Calculated properties

Pt3TmB [#107] by PBE => density 16.01 g/cm³, energy above competing phases 32 meV/atom, states at Fermi level 0.35 per eV per atom
Ti3Te [Fm-3m] by r²SCAN => computed band gap 0.0 eV
Na2S2O7 [#1] by HSE06 => computed band gap 7.1 eV
AgCo2F6 [C2/m] by r2SCAN+U => net magnetic moment 0.0 μB/atom
EuBO3 [#160] by r2SCAN+rVV10 => largest atomic moment 6.04 μB
TaCaSiO5 [#15] by r²SCAN => largest atomic moment 0.37 μB, magnetisation 0.00 T, lead of parallel spins over the best other order -2 meV per magnetic atom
cubic Sr2Si by HSE06 => computed least direct gap 0.75 eV
GdGa2 [P6/mmm] by r²SCAN => volume 21 Å³/atom; vs observed: volume 21.30 Å³/atom (diffraction)